At the SevenNet-l3i5 (machine-learned potential) level, monoclinic AlAsB3P3 (Pm) shows a Debye temperature from elastic wave velocities of 636.1 K. According to PET-MAD-S 1.6 (machine-learned potential), rhombohedral Lu2STe (R3m) (on the lattice of Sc2TeS) has a lowest ω_opt(Γ) (< 0 if imaginary) of 118.8 cm⁻¹. According to SevenNet-0 (machine-learned potential), rhombohedral cadmium nitride (R-3c) has a B_0 of 104 GPa. At the TM level, tetragonal Al2BaZn2 (I4/mmm) shows a cell volume per atom of 21.4 Å³/atom. At the DFT (PBEsol) level, Ti2ZrNi4Sb4 (I-42m) (remark: without LO-TO splitting) shows an ω_max(Γ) of 278 cm⁻¹. At the DFT-LDA level, BeZnSe2 (R3m) shows a cell volume per atom of 19.0 Å³/atom. At the DFT-LDA level, tetragonal zirconium monotelluride (I4_1md) (remark: without LO-TO splitting) shows an ω_max(Γ) of 221 cm⁻¹. At the HSE06 hybrid DFT level, TlCu2InCl6 (R-3) (at 2 GPa) shows a lowest ω_opt(Γ) (< 0 if imaginary) of 38.13 cm⁻¹. According to HSE06 hybrid DFT, trigonal CdS2SeSn2 (P3m1) (remark: doubtful) has an electron band mass of 0.24 mₑ. According to DFT (PBEsol), MgPO3 (R-3) has a reciprocal of the direction-averaged inverse hole effective mass of 2.539 mₑ, a Hill-averaged shear modulus G_H of 89.62 GPa, a Young's modulus (Voigt–Reuss–Hill average) of 231.8 GPa, an elastic stiffness constant C11 of 327.8 GPa and an elastic stiffness constant C12 of 150.1 GPa. According to BEEF-vdW, monoclinic ILuMoO4 (C2/m) has an E_f of -2.38 eV atom⁻¹. According to r2SCAN meta-GGA, In3AlN2P2 (Amm2) has a cell volume per atom of 18.8 Å³/atom. At the DFT (PBEsol) level, Rb2PdSe2 (Immm) (remark: without LO-TO splitting) shows an ω_max(Γ) of 234 cm⁻¹. According to DFT (PBEsol), trigonal AsGaInP (P3m1) (-0.8% biaxial strain in the (10-10) plane) (remark: doubtful: the gap is so narrow that the bands may be crossed or inverted) has a calculated smallest direct gap of 0.023 eV. At the r2SCAN meta-GGA level, rhombohedral GeLiP (R3m) shows a cell volume per atom of 18.9 Å³/atom. At the PET-OMAD-S (machine-learned potential) level, cubic zirconium monogermanide (Fm-3m) (remark: without LO-TO splitting) shows an ω_max(Γ) of 249 cm⁻¹. According to DFT-LDA, tetragonal SeTeY2 (P4mm) has a cell volume per atom of 25.1 Å³/atom. At the OFR2 level, rhombohedral Cd3Mg2Te5 (R-3m) shows a cell volume per atom of 26.6 Å³/atom. According to DFT (PBEsol), cubic CoV (Pm-3m) has a calculated band-gap energy of 0.00 eV. At the DFT-LDA level, Cd3ZnTe3S (Pmm2) (+1% uniaxial strain along [001]) (remark: doubtful: the gap is so narrow that the bands may be crossed or inverted) shows a calculated smallest direct gap of 0.152 eV. According to r2SCAN meta-GGA, orthorhombic Mo5Ta (Cmmm) (+1% biaxial strain in the (001) plane) has a lowest ω_opt(Γ) (< 0 if imaginary) of 158.6 cm⁻¹. At the HSE06 hybrid DFT level, monoclinic O7Ti2Tl2 (C2/m) shows a calculated band-gap energy of 3.17 eV. According to PET-OMAD-S (machine-learned potential), monoclinic BaP (C2/m) has a Hill-averaged shear modulus G_H of 18.71 GPa, a Young's modulus (Voigt–Reuss–Hill average) of 47.93 GPa, a Poisson's ratio (Voigt–Reuss–Hill average) of 0.281, a polycrystalline longitudinal sound velocity of 3.611 km s⁻¹, a v_t (polycrystal) of 1.993 km s⁻¹ and a Debye temperature from elastic wave velocities of 213.6 K. At the DFT (PBEsol) level, trigonal Ca2F2Se (P-3m1) shows a calculated band-gap energy of 2.75 eV. At the PET-OMAD-S (machine-learned potential) level, orthorhombic Bi2Li9Sb (Immm) shows a B_0 of 29 GPa. At the DFT (PBEsol) level, Ag2GeSiSe4 (Fmm2) shows a cell volume per atom of 24.0 Å³/atom. According to PET-OMAD-S (machine-learned potential), monoclinic As2B3GaSb2 (Cm) has an E_f of 0.24 eV atom⁻¹. At the SCAN+rVV10 level, trigonal Se2Te2TiW (P3m1) (on the lattice of NbWSe2Te2) shows a calculated band-gap energy of 0.00 eV. According to rSCAN, tetragonal AuCdZr2 (P4mm) has an electronic DOS in a window of about ±0.2 eV centered on the Fermi energy of 0.348 states/eV per atom and an average v_F of 5.074 10⁵ m/s. Experimentally, unstrained Se (P3221) has a smallest direct gap of 1.95 eV (at an unstated temperature). At the rev-vdW-DF2 level, trigonal selenium (+3% uniaxial strain along [0001], other dimensions held) shows a calculated smallest direct gap of 0.322 eV. At the DFT (PBEsol) level, orthorhombic CuIrVW (Pmmm) (remark: without LO-TO splitting) shows an ω_max(Γ) of 278 cm⁻¹. At the rev-vdW-DF2 level, TiNbMoSi (P4mm) (on the lattice of TiNbMoGa) shows an electronic DOS in a window of about ±0.2 eV centered on the Fermi energy of 0.759 states/eV per atom and an average v_F of 3.166 10⁵ m/s.